Calculated properties

1. Cd1 Nd1 Pd1 (No. 189): PBEsol maximum local spin moment 3.158 Bohr magnetons
2. Co1 Hg4 O5 (No. 12): PBE+U maximum local spin moment 2.740 Bohr magnetons
3. Ge1 Ti10 V3 (No. 194): PBE maximum local spin moment 0.000 Bohr magnetons
4. C2 Co7 Cr6 Y3 (No. 191): PBE maximum local spin moment 1.320 Bohr magnetons
5. B12 Eu1 Gd1 (No. 225): PBE+U maximum local spin moment 6.900 Bohr magnetons
6. Ba1 Ca1 Fe1 Nb1 O6 (No. 216): AM05 (remark: not the ground state) maximum local spin moment 3.905 Bohr magnetons
7. Eu1 Mg2 Sb2 (No. 164), at the lattice parameters of CaMg2Sb2: PBE maximum local spin moment 6.614 Bohr magnetons
8. Co1 Nb2 O8 Y1 (No. 13): r2SCAN maximum local spin moment 3.050 Bohr magnetons
9. Ca1 Co2 O12 Si4 (No. 5): HSE03 (remark: doubtful: differences from other cells or methods may come from unequal k-meshes, smearings or other settings) maximum local spin moment 3.160 Bohr magnetons
10. Cs2Li3CoO4 (Ibam): r2SCAN maximum local spin moment 2.880 Bohr magnetons
11. O9 Rh4 V2 (No. 55): PBE+U maximum local spin moment 1.910 Bohr magnetons
12. Ge1 Ni1 Pt6 (No. 123): WC (remark: doubtful) maximum local spin moment 0.704 Bohr magnetons
13. InCrO3 (Pna21), spins alternating (001) planes: PBE maximum local spin moment 2.378 Bohr magnetons, ΔE vs. ferromagnetic start 2.71 meV per Cr atom; vs experiment: InCrO3 (Pnma): ordered moment = 2.5 μB (for Cr, 1.5 K, neutron powder diffraction)
14. Cd1 Cs6 Ni1 O2 (No. 187): PBE maximum local spin moment 0.765 Bohr magnetons
15. Ni2 P4 V9 (No. 127): PBE maximum local spin moment 0.000 Bohr magnetons
16. Eu1 Ge1 Ni2 Sb1 (No. 129): PBE+U maximum local spin moment 6.710 Bohr magnetons
17. Ni1 P1 Se3 (No. 148): HSE06 (remark: not the ground state) maximum local spin moment 1.395 Bohr magnetons
18. Ge1 Ni2 (No. 194), at the lattice parameters of Pt2Ge: PBEsol maximum local spin moment 0.000 Bohr magnetons
19. Cd2NiWO6 (R-3): r2SCAN maximum local spin moment 1.690 Bohr magnetons
20. F3 Fe2 O1 (No. 31): r2SCAN (remark: not the ground state) maximum local spin moment 4.067 Bohr magnetons
21. KNaCr2Se4 (C2/m), spins alternating (001) planes: optB86b-vdW+U maximum local spin moment 3.258 Bohr magnetons
22. O4 Ti1 V1 (No. 31): rVV10+U maximum local spin moment 0.770 Bohr magnetons
23. MnAl2O4 spinel: r2SCAN maximum local spin moment 4.460 Bohr magnetons; vs experiment: ordered moment = 3.3 μB (spinel, for Mn, neutron diffraction)
24. Hf1 Mo1 O8 Zr2 (No. 115): r2SCAN maximum local spin moment 1.750 Bohr magnetons